Calculated properties

When Hg1 Mg2 Se5 Zn2 [R3m, No. 160] is calculated with DFT (PBEsol), the volume is 25.1 Å³/atom. We ran DFT (PBEsol) on CaY2Al9 [R-3m] and found that its volume is 19.6 Å³/atom. We ran PET-OMat-S (machine-learned potential) on As1 Rb1 Sr1 [P4/nmm, No. 129] and found that its volume is 40.6 Å³/atom. When Cs2HgBr [Cmcm] is calculated with optB88-vdW, the volume is 50.9 Å³/atom. When TiRh3 [Pm-3m] (-3% uniaxial strain along [111]) is calculated with BLYP, the volume is 14.7 Å³/atom. Measurements on unstrained TiRh3 (Pm-3m) find a volume of 13.96 Å³/atom (diffraction). When trigonal barium silicide [P-3m1, No. 164] is calculated with DFT (PBEsol), the volume is 24.4 Å³/atom. As measured, it has a volume of 25.20 Å³/atom (diffraction). We ran PET-OMat-S (machine-learned potential) on MgZn2S2Se [P3m1] (-1% biaxial strain in the (0001) plane) and found that its volume is 22.0 Å³/atom. When Ca6 S6 Se2 Zr1 [Fm-3m, No. 225] is calculated with DFT (r2SCAN), the volume is 25.1 Å³/atom. We ran mBEEF on B2 ruthenium monoaluminide and found that its volume is 13.0 Å³/atom. Measurements on RuAl (Pm-3m) find a volume of 13.39 Å³/atom (diffraction). When ε-Ag3Sn (biaxially strained by +1% in the (001) plane) is calculated with DFT (PBEsol), the volume is 18.3 Å³/atom. In experiments on unstrained Ag3Sn (Pmmn), the volume is 18.49 Å³/atom (diffraction). When AgGaCl3Br [P1] (+2% uniaxial strain along [100]) is calculated with DFT (r2SCAN), the volume is 30.2 Å³/atom. We ran DFT (r2SCAN) on WRu2In [P4/mmm] and found that its volume is 15.7 Å³/atom. We ran PET-MAD-S 1.6 (machine-learned potential) on S1 Se1 Te2 Zn4 [P-42m, No. 111] and found that its volume is 24.7 Å³/atom. We ran WC on cubic rubidium tetrahydroborate [F-43m, No. 216] and found that its volume is 13.2 Å³/atom. We ran PET-OMat-S (machine-learned potential) on Pt [P63/mmc] and found that its volume is 15.7 Å³/atom. When Pt (Fm-3m) is measured, the volume is 15.08 Å³/atom (diffraction). When Cd1 P1 Sb1 [C2, No. 5] (ε_[100] = +1%, uniaxial) is calculated with DFT (PBEsol), the volume is 25.9 Å³/atom. We ran DFT (r2SCAN) on La1 N4 Zr3 [Pm-3m, No. 221] and found that its volume is 13.6 Å³/atom. We ran DFT (PBEsol) on S4 Sb1 Sc4 [I4/m, No. 87] and found that its volume is 20.4 Å³/atom. We ran PET-MAD-S 1.6+D3(BJ) (machine-learned potential) on As1 Be2 N3 [Cmc21, No. 36] (external pressure of 10 GPa) and found that its volume is 8.1 Å³/atom. When P3 Y2 Zr1 [I4/mmm, No. 139] (biaxially strained by -1% in the (001) plane) is calculated with hybrid DFT (HSE06), the volume is 20.6 Å³/atom. We ran PBE0-1/3+SOC on Bi1 F1 Te1 [P63mc, No. 186] (biaxially strained by -1% in the (0001) plane) and found that its volume is 28.8 Å³/atom. We ran optB88-vdW on Au1 Nb7 [P4/mmm, No. 123] (external pressure of 16 GPa) and found that its volume is 16.8 Å³/atom. When BaPb2SnTe4 [P4/mmm] is calculated with optB88-vdW, the volume is 36.9 Å³/atom. We ran BEEF-vdW on Li1 O8 [Cm, No. 8] (external pressure of 6 GPa) and found that its volume is 9.8 Å³/atom.